First-principles data

Calculations on Ba3SrCu4O8 [Cm] (+2% biaxial strain in the (010) plane) with MACE-MPA-0 (machine-learned potential) yield a cell volume per atom of 17 Å³ per atom.
Calculations on La4SeS3O4 [Cm] (at 6 GPa) with PET-MAD-S 1.6 (machine-learned potential) yield a cell volume per atom of 19 Å³ per atom.
Calculations on ScSb [P6<sub>3</sub>/mmc] (wurtzite starting geometry) with vdW-DF2 yield a cell volume per atom of 34 Å³ per atom. Experimentally, ScSb (Fm-3m) has a volume of 25.14 Å³/atom (diffraction).
With DFT (PBEsol), we obtain for B<sub>8</sub>P<sub>6</sub>SbAs [Amm2] (-2.4% [001] uniaxial strain) a cell volume per atom of 12 Å³ per atom.
Calculations on CaIrPb<sub>2</sub> [Cmcm] (+2% equibiaxial strain in (001)) with DFT (PBEsol) yield a cell volume per atom of 24 Å³ per atom.
Calculations on RhRu5 [Cmmm] with HSE06 hybrid DFT yield a cell volume per atom of 13 Å³ per atom.
Calculations on BaAl<sub>2</sub>ZrO<sub>6</sub> [P4/mmm] with rigid-ion Morse (force field) yield a cell volume per atom of 11 Å³ per atom.
Calculations on trirutile MgTa<sub>2</sub>O<sub>6</sub> with r2SCAN+SOC yield a cell volume per atom of 11 Å³ per atom. As measured, MgTa2O6 (P42/mnm) has a volume of 11.38 Å³/atom (diffraction).
Calculations on CuNb<sub>13</sub>O<sub>33</sub> [C2/m] (+3% equibiaxial strain in (100)) with r2SCAN meta-GGA yield a cell volume per atom of 15 Å³ per atom. In experiments on unstrained CuNb13O33 (C2/m), the volume is 14.04 Å³/atom (294 K, diffraction).
With PET-OMAD-S (machine-learned potential), we obtain for Ag<sub>4</sub>Al<sub>3</sub> [I4mm] (-1.2% equibiaxial strain in (001)) a cell volume per atom of 16 Å³ per atom.
With PET-OMAD-S (machine-learned potential), we obtain for ordered SrMgZn<sub>0.5</sub>Hg<sub>1.5</sub>Si<sub>2</sub> [Pm] a cell volume per atom of 21 Å³ per atom.
With DFT (PBEsol), we obtain for AgCa<sub>2</sub>GaTe<sub>4</sub> [I-42m] a cell volume per atom of 36 Å³ per atom.
Calculations on V<sub>3</sub>Te<sub>4</sub> [R-3] with HISS yield a cell volume per atom of 25 Å³ per atom. As measured, V3Te4 (C2/m) has a volume of 22.29 Å³/atom (diffraction).
Calculations on Y<sub>4</sub>ZnPdAu<sub>2</sub>Al<sub>8</sub> [Cm] (-3% [001] uniaxial strain) with DFT (PBEsol) yield a cell volume per atom of 18 Å³ per atom.
With rev-vdW-DF2, we obtain for VSnS2Se2 [Pm] (+3% biaxial strain in the (100) plane) a cell volume per atom of 22 Å³ per atom.
With rev-vdW-DF2, we obtain for Nb<sub>2</sub>ZrSeTe<sub>5</sub> [P3m1] (+2.4% equibiaxial strain in (0001)) a cell volume per atom of 28 Å³ per atom.
With PET-OMat-S (machine-learned potential), we obtain for Cr<sub>7</sub>Ge [Pm-3] (-2% equibiaxial strain in (111)) a cell volume per atom of 12 Å³ per atom.
With DFT (PBEsol), we obtain for NiRu [Pm-3m] a cell volume per atom of 12 Å³ per atom.
Calculations on MgY<sub>2</sub>S<sub>3</sub> [P-3m1] with HSE06 hybrid DFT yield a cell volume per atom of 20 Å³ per atom.
Calculations on LiScPb<sub>2</sub>O<sub>6</sub> [R3] with HSE06 hybrid DFT yield a cell volume per atom of 12 Å³ per atom.
With r2SCAN meta-GGA, we obtain for fcc Ag (+1.5% equibiaxial strain in (111)) (remark: doubtful: the k-mesh, or the interpolation on it, may be too coarse) a cell volume per atom of 18 Å³ per atom. As measured, unstrained Ag (Fm-3m) has a volume of 16.87 Å³/atom (diffraction).
Calculations on ZrCoSi [P6<sub>3</sub>mc] with r2SCAN meta-GGA yield a cell volume per atom of 15 Å³ per atom.
With DFT (PBEsol), we obtain for Ni<sub>8</sub>AuInSn<sub>2</sub> [P3m1] (at 8 GPa) a cell volume per atom of 13 Å³ per atom.
Calculations on TaRuNiPt [Pmmm] with DFT (PBEsol) yield a cell volume per atom of 14 Å³ per atom.
Calculations on CrTi<sub>2</sub>HfN<sub>4</sub> [Cmmm] (-0.5% [010] uniaxial strain) with DFT (PBEsol) yield a cell volume per atom of 10 Å³ per atom.
With r2SCAN meta-GGA, we obtain for Ni<sub>2</sub>CuSe<sub>6</sub> [C2/m] (-1% [010] uniaxial strain) (remark: doubtful: it relaxed to a cell whose proportions differ from the given one's by over 8%) a cell volume per atom of 19 Å³ per atom.
Calculations on Sn<sub>2</sub>Ge<sub>2</sub>C<sub>3</sub> [R3m] with r2SCAN meta-GGA yield a cell volume per atom of 17 Å³ per atom.
With r2SCAN meta-GGA, we obtain for Ta2VN3 [P-6] a cell volume per atom of 11 Å³ per atom.
Calculations on C<sub>2</sub>H<sub>9</sub>N<sub>4</sub>O<sub>4</sub>As [Cc] with r2SCAN+D3(BJ) yield a cell volume per atom of 9 Å³ per atom.
Calculations on Ti3Mo5 [Pbam] with r2SCAN meta-GGA yield a cell volume per atom of 16 Å³ per atom.
With rSCAN, we obtain for LaAgZn2 [Fm-3m] a cell volume per atom of 21 Å³ per atom.
With r2SCAN meta-GGA, we obtain for ordered SnS<sub>0.25</sub>Se<sub>0.25</sub>Te<sub>0.5</sub> [Cmmm] (at 4 GPa) a cell volume per atom of 27 Å³ per atom.